compound  space group  theory  remark  highest optical phonon frequency at Γ [cm-1]  observed
NbGa3  I4/mmm  DFT-PBEsol  without LO-TO splitting  251  -
zinc-blende ZnO  -  DFT-PBEsol  without LO-TO splitting  385  ZnO (P63mc): highest zone-centre phonon 552 cm⁻¹ (the silent B1 mode, at 10 K, by inelastic neutron scattering, on a single crystal)